Calculated properties

Calculations on trigonal LaZn2PN4 in No. 152 with HSE06 yield a magnetization M of 0.00 μB per atom.

With PBEsol, we obtain for CaHf23N12 in Pmm2 a formation energy from the elements of -1.29 eV atom⁻¹.

Calculations on HoRhZn in Pnma with r²SCAN (remark: 4f levels left out) yield a calculated electronic band gap of 0.00 eV.

Calculations on La3SbI3 in I4132 with r²SCAN yield a mean atomic volume of 38.9 A^3/atom. Experimentally, it has a volume of 37.27 Å³/atom (diffraction).